Computed values

tetragonal Mn<sub>2</sub>As (dimanganese arsenide) [P4/nmm, No. 129]; HSE06; cell volume per atom 17.8 Å^3/atom [experiment: volume = 14.86 Å³/atom (diffraction)]
Pb4SSe2Te [R3m]; HSE06; computed band-gap energy 0.90 eV
TiTaW6 [Amm2]; LDA (VWN); density of states within about 0.2 eV of the Fermi energy 0.569 states/eV per atom
orthorhombic TaW<sub>3</sub> [Immm, No. 71]; HISS; transverse acoustic velocity v<sub>T</sub> in polycrystalline form 2.648 km/s; Debye temperature from elastic constants 348.9 K
tetragonal FePdCu<sub>2</sub> [P4mm, No. 99], -1% uniaxial strain along [100]; r²SCAN (remark: without LO-TO splitting); highest optical phonon frequency at Γ 256 cm^-1
orthorhombic KHg<sub>2</sub>AlS<sub>4</sub> [I222, No. 23], at 0.5 GPa; SevenNet-l3i5 (machine-learned potential); cell volume per atom 27.0 Å^3/atom
hexagonal SrCo<sub>2</sub>Al<sub>9</sub> [P6/mmm, No. 191]; HSE06; density of states within about 0.4 eV of the Fermi energy 0.127 states/eV per atom
cubic BaMg [Fd-3m, No. 227]; HSE06; cell volume per atom 36.8 Å^3/atom
tetragonal Ca<sub>2</sub>AgCd [P4/mmm, No. 123]; HSE06; density of states within about 0.2 eV of the Fermi energy 0.630 states/eV per atom
Sb2S5 [C2/c]; PBEsol; computed band-gap energy 0.00 eV
orthorhombic AsOF [Pna2<sub>1</sub>, No. 33], +2% uniaxial strain along [001]; r2SCAN+D3(BJ); unit cell dimension a 5.923 Å; lattice parameter b 7.740 Å; c-axis length 4.413 Å; ρ<sub>calc</sub> 3.609 g cm⁻³; average nearest-neighbor distance 1.769 Å; minimum first-shell distance around O 1.773 Å
orthorhombic SrPbTi<sub>2</sub>O<sub>6</sub> [Pmm2, No. 25]; MACE-MPA-0 (machine-learned potential); heat of formation -2.88 eV/atom
monoclinic Lu<sub>5</sub>ScBi<sub>3</sub>Te<sub>3</sub> [Cm, No. 8]; PBEsol; heat of formation -0.96 eV/atom
MgBe3O4 [Cm]; HSE06; computed band-gap energy 7.50 eV
trigonal MnHgS<sub>2</sub> [P3m1, No. 156]; r²SCAN; heat of formation -0.65 eV/atom
rhombohedral IrPdO<sub>2</sub> [R-3m, No. 166]; HSE06; bulk elastic modulus 215 GPa
AlB2P2Sb [P3m1]; SevenNet-l3i5 (machine-learned potential); elastic constant C<sub>44</sub> 53.96 GPa; Poisson's ratio (Hill) 0.224; theoretical Vickers hardness (H<sub>v</sub>, empirical model) 8.640 GPa; longitudinal wave speed c<sub>L</sub> in a polycrystal 6.390 km/s; transverse acoustic velocity v<sub>T</sub> in polycrystalline form 3.810 km/s; Debye temperature from elastic constants 495.1 K
HfSnO4 [Cmmm], at 5 GPa; sX-LDA; computed band-gap energy 4.47 eV
orthorhombic Au<sub>3</sub>Cu<sub>5</sub> [Cmmm, No. 65], +2.4% biaxial strain in the (001) plane, other dimensions held; PBEsol; density of states within about 0.2 eV of the Fermi energy 0.292 states/eV per atom; energy relative to the unstrained structure 16.24 meV atom⁻¹; average in-plane stress (tensile positive) 7.461 GPa
KSnHI2 [P21/m]; rVV10 (remark: doubtful); hole effective mass (harmonic mean over directions) 1.475 m_e
In2Ga3As2Sb3 [R3m], -0.5% biaxial strain in the (10-10) plane; r²SCAN; lattice strain perpendicular to the (10-10) planes 0.417 %
K2CdSiSe4 [I-42m], on the lattice of K2CdSiTe4; WC; computed minimum direct band gap 1.750 eV
rhombohedral CaZnSe<sub>2</sub> [R-3m, No. 166]; r2SCAN+D3(BJ); hole effective mass (harmonic mean over directions) 0.421 m_e
tetragonal Zn<sub>4</sub>SnSiO<sub>8</sub> [I-4, No. 82]; r2SCAN+D3(BJ)-ATM; lowest optical-branch frequency at the BZ center (negative for an imaginary mode) 79.77 cm^-1; one-third of the trace of the high-frequency dielectric tensor 3.603; isotropically averaged refractive index n(λ → ∞) 1.898; birefringence (n<sub>e</sub> − n<sub>o</sub>) -0.002